Compound	Symmetry	Functional	Calculated band gap [eV]	experiment
UB$_2$O$_6$	C2/c	HSE06	4.77	-
TlIn$_7$P$_8$S$_{32}$	P2	HSE06+D3	2.91	-
WIrAl	F-43m	HSE06	0.00	-
Sr$_7$Ta$_2$O$_{12}$	P2/c	r2SCANh	5.24	-
Ge$_2$TeS$_3$	Cmm2	HSE06	0.65	-
monoclinic MoO$_2$	P2$_1$/c	HSE06	0.00	-
HgBe$_4$Te$_5$	I$\bar{4}$m2	HSE06	1.91	-
Sr$_{16}$PdSn$_7$O$_{32}$	P2/m	G0W0 with spin-orbit coupling	3.85	-
Cd$_2$I$_2$BrCl	Cmc2$_1$	HSE06	3.14	-
sillimanite (Al$_2$SiO$_5$)	-	HSE06	7.07	band gap = 9.1 eV (single crystal, XPS valence edge plus core-level electron energy loss onset)
NH$_4$Tl$_3$Ge$_4$Cl$_{12}$	P1	r2SCAN+rVV10	3.00	-
BiInSe$_3$	R3m	HSE06 with spin-orbit coupling	0.65	BiInSe3 (alloy, R-3m): band gap = 0.85 eV (film, optical)
Y$_2$AlGeSi	Imm2	r2SCAN	0.00	-
NiGe(OH)6	P-1	r2SCAN+U	4.38	-
LiCu$_2$TaTe$_4$	P$\bar{4}$2m	HSE06	1.65	-
Cu2Ti5O11	P-1	HSE06	2.31	-
SrHgS$_2$	Pnnm	HSE06	3.54	-
tetragonal RbK2Tl2In2I7	I4/mmm	HSE06	2.47	-
BaLaZr$_2$AsO$_5$	P4/nmm	r2SCAN	1.40	-
ScSbSe3	R3m	HSE06	1.24	-
Mg$_{14}$Ge$_{17}$N$_{32}$	P1	r2SCAN	2.37	-
BaAl$_2$Se$_4$	I$\bar{4}$	r2SCAN+rVV10	3.48	-
Nb4O3N	Pm-3n	r2SCAN	0.00	-
Si24O48(O2)	R3m	r2SCAN	3.36	-